Calculated properties

crystal, symmetry, case, lab value, functional, remark, result
HfZrMn4, F-43m, -, -, AM05, -, volume 13.6 Å³ per atom
CsLaPbF6, P3, -, -, DFT (PBEsol), -, elastic Debye temperature 229.1 K
RhNbTaTi, F4̄3m, at the lattice parameters of TiTaMoRh, -, hybrid DFT (HSE06), doubtful, mean Fermi velocity 3.416 10⁵ m/s
ordered SnS₀.₈Se₀.₂, R3̄m, -, -, DFT (PBEsol), -, volume 24.2 Å³ per atom
As₃AlN₃P, P3m1, -, -, MACE-MPA-0 (machine-learned potential), -, lowest optical phonon at the zone centre (negative if imaginary) -221.7 cm⁻¹
TiZrCl₅F, I4mm, -, -, DFT (r2SCAN), not the ground state, net moment 0.25 μB per atom
Ta₂AlScO₈, P2/m, -, -, hybrid DFT (HSE06), -, volume 11.1 Å³ per atom
InCr₂Y₆N₃, C2/m, -, -, DFT (LDA), not the ground state, net moment 0.69 μB per atom
Rb₂TeO₄, I4̄2m, -, -, r²SCAN+D3(BJ)-ATM, doubtful, hole mass (harmonic mean over directions) 9.025 m_e
SrCa2PbTe3Se, Pm, -, -, PET-MAD-S 1.6 (machine-learned potential), -, bulk modulus 39 GPa
Sc₂Bi₂SrO₇, R32, -, -, DD-r²SCANH, -, calculated smallest direct gap 6.116 eV
Li3As, Fm-3m, -, Li3As (P63/mmc): volume 16.27 Å³/atom (diffraction), PET-OMAD-S (machine-learned potential), -, volume 14.0 Å³ per atom
NbLaCa₂O₆, R3, -, -, DFT (PBEsol), -, volume 14.1 Å³ per atom
Al₃Ni₂Rh, P3̄m1, -, -, HSE03, -, volume 12.3 Å³ per atom
LuK₂RbBr₆, R3, -, -, optB88-vdW, -, calculated smallest direct gap 4.423 eV
Al₂Cu₂NiRhZr₂, P4̄m2, -, -, SG4, -, density of states within about 0.2 eV of the Fermi level 0.620 states/eV per atom